First-principles data

Formula; Symmetry; System; Functional; Calculated smallest direct gap [eV]; observed
NaTl2GaF6; P-3m1; -; r2SCAN; 5.403; -
NiBaCl6; R-3m; -; r²SCAN+rVV10; 0.157; -
NbLaO4; Cmc2_1; -; WC; 3.250; NbLaO4 (monoclinic fergusonite, C2/c): band gap = 4.35 eV (powder, UV-vis diffuse reflectance)
CoAsO4; C2/m; +2.4% biaxial strain in the (100) plane, other dimensions held; HISS; 5.182; -
VF5; P4/n; at 1.5 GPa; MS-PBEl; 3.804; -
Al5Sb3Se3; Pmm2; -; HSE06; 1.460; -
zinc-blende SiGe; -; -; TPSSh; 2.730; -
ZnKRbO2; I4mm; -; HSE06; 3.433; -
AgYOS; R-3m; -; GW (G0W0 from HSE06); 2.338; -
BaRbAs; P6_3/mmc; on the lattice of KBaAs; LDA; 0.565; -
InNaRb2F6; I4/m; -; HSE06; 7.706; -
Mg2Zn3O5; I-4m2; at 3 GPa; r²SCAN0; 4.232; Zn0.6Mg0.4O (alloy, wurtzite, P63mc): optical gap = 4.35 eV (film, 298 K, approximate, excitonic absorption edge, barrier layers, optical transmittance)
CaCs2Cl2I2; I4/mmm; -1.5% uniaxial strain along [100]; r²SCAN+D3(BJ)-ATM+SOC; 4.612; -
HgCs2Po2; C2/m; +1.5% uniaxial strain along [001]; HSE06; 1.837; -
AlGaAsSb; Pmm2; -; LDA; 0.342; -
Li2KAs; R3m; -; HSE06; 0.917; -